First-principles data

| Crystal | Space group | measured | Method | Atomic volume [Å3/atom] |
|---|---|---|---|---|
| beta-iron monoboride | Pnma, #62 | volume 8.23 Å³/atom (300 K, diffraction) | r²SCAN | 8.1 |